AlCuPdRh (No. 216), under biaxial strain of +2% in the (111) plane
functional: WC
calculated bandgap energy: 0.00 eV

Ga2CdZr (No. 123), under 1.5 GPa
functional: HISS
calculated bandgap energy: 0.00 eV

C2BiO3 (No. 12)
functional: HSE06+D3
calculated bandgap energy: 3.58 eV

AlP (No. 136), uniaxial strain ε = -3% along [001]
functional: HSE06 hybrid DFT
calculated bandgap energy: 2.47 eV
experimental value: unstrained AlP (F-43m): band gap 2.45 eV (300 K, indirect absorption edge)

Cu3ZnN (Pm-3m)
functional: HSE03
calculated bandgap energy: 0.00 eV

NaCl-type RbH
functional: r2SCAN0
calculated bandgap energy: 4.88 eV
experimental value: optical gap 4.91 eV (at an unstated temperature, by optical transmission)

ordered Cd0.25Hg0.5Zn0.25Te (No. 156)
functional: r2SCAN0
calculated bandgap energy: 1.54 eV

antifluorite Mg2Si, under biaxial strain of +2% in the (001) plane, other dimensions fixed
functional: GGA-PBEsol
remark: doubtful: the gap is so narrow that the bands may be crossed or inverted
calculated bandgap energy: 0.05 eV
experimental value: unstrained Mg2Si (cubic, Fm-3m): band gap 0.77 eV

AsNO (Cc), on the lattice of PNO
functional: HSE06 hybrid DFT
calculated bandgap energy: 4.39 eV

Al3BN2P2 (No. 115), under biaxial strain of +2.4% in the (001) plane, other dimensions fixed
functional: HISS
calculated bandgap energy: 1.74 eV

Sn2InTi6 (No. 189)
functional: AM05
calculated bandgap energy: 0.00 eV

ordered BiBr2I0.5Cl0.5 (No. 8)
functional: HSE06+D3
calculated bandgap energy: 3.55 eV